Simulation summary

According to HISS, Ge5Pb3C6 (Cm) has a V/N of 17.0 Å^3/atom.
At the B1WC level, Pb5S3Se2 (Immm) shows a calculated direct band gap of 0.757 eV.
According to r2SCAN+SOC, palmierite-type V2Ba3O8 (under biaxial strain of -1% in the (0001) plane) has an energy difference ΔE with respect to the unstrained lattice of 1.301 meV per atom and an average in-plane stress (σxx + σyy)/2 (tensile > 0) of -1.334 GPa.
At the r2SCAN level, Sn2Co2Ge (P-3m1) (in the unit cell of Co2Al2Ge) shows a DOS near EF (about ±0.2 eV) of 0.322 states/eV per atom.
At the r2SCAN level, KScSe2 (R-3m) shows an a of 3.995 angstrom, a unit-cell edge length c of 22.67 angstrom, a crystallographic density Dx of 3.848 g/cm³, a mean NN distance of 2.870 angstrom and an average distance between Se and its 3 nearest neighbours of 2.741 angstrom.
At the MS0 level, WBi6O12 (R-3) shows a V/N of 15.4 Å^3/atom.
According to PET-OMat-S (machine-learned potential), MgSbSe2Br (C2/m) has a formation energy from the elements of -0.86 eV/atom.
At the BLYP level, La2BaO2 (I4/mmm) (in the unit cell of BaY2O2) shows a DOS near EF (about ±0.2 eV) of 1.171 states/eV per atom.
According to PBEsol, CoZrMg (Cmcm) (under 3 GPa) has a lowest optical phonon frequency at Γ (imaginary shown as negative) of 97.39 cm⁻¹.
At the HSE12 level, In2BP3 (I-4m2) shows a calculated direct band gap of 1.334 eV.
According to HISS+SOC, GaLaSe2 (P2_1) (under 2 GPa) has a calculated Eg of 1.25 eV.
At the r2SCAN level, ZnHg2CdTe2S2 (Amm2) (remark: doubtful: the gap is so narrow that the bands may be crossed or inverted) shows a calculated Eg of 0.13 eV.
According to r2SCAN, BiSbS2O2 (Cmcm) has an average distance between Sb and its 4 nearest neighbours of 2.197 angstrom.
According to r2SCAN, Ga5P2AsSb2 (R3m) has a V/N of 24.1 Å^3/atom.
According to r2SCAN+D3(BJ)-ATM, Zr2SSe2Te (Cm) has a formation energy from the elements of -1.52 eV/atom.
At the HSE06 level, HgGeSb2 (R-3m) shows a V/N of 25.2 Å^3/atom.
According to PBEsol, L12 SnPt3 (under biaxial strain of -1% in the (001) plane) has a lowest optical phonon frequency at Γ (imaginary shown as negative) of 89.04 cm⁻¹.
At the PBEsol level, Al5Co2Ru3 (P4/mmm) shows a phonon contribution to the basal-plane electrical resistivity at 300 K of 8.508 micro-ohm cm, a c-axis electron-phonon resistivity at 300 K of 16.15 micro-ohm cm, an electron-phonon coupling constant λ of 0.280 and an electronic mean free path ℓ at 300 K of 10.59 nm.
According to HSE06, TaPd (P4/mmm) has a DOS near EF (about ±0.2 eV) of 0.533 states/eV per atom and a mean carrier speed at the Fermi energy of 7.557 10⁵ m/s.
According to PET-OMat-S (machine-learned potential), half-Heusler CoZrAs (under biaxial strain of -1.2% in the (001) plane) has a V/N of 16.3 Å^3/atom.
At the PBEsol level, PtK2Te2 (Cmc2_1) shows a bulk modulus of 24 GPa.
According to r2SCAN+D3(BJ), SnS2 (R-3m) (+4.5% uniaxial strain along [1-100], other dimensions held) has a mean NN distance of 2.572 angstrom, a d_min(S–first shell) of 2.572 angstrom and a longest S–X distance (X = first-shell neighbor) of 2.639 angstrom.
Experiment gives SiO2 (P41212) a highest zone-centre phonon of 1196 cm⁻¹ (powder, infrared spectroscopy). According to r2SCAN, low cristobalite (SiO2) (remark: without LO-TO splitting) has a highest-frequency Γ mode without LO–TO splitting of 1199 cm⁻¹.
According to PBEsol, Mg2HgO3 (P42/mmc) has a calculated Eg of 0.59 eV.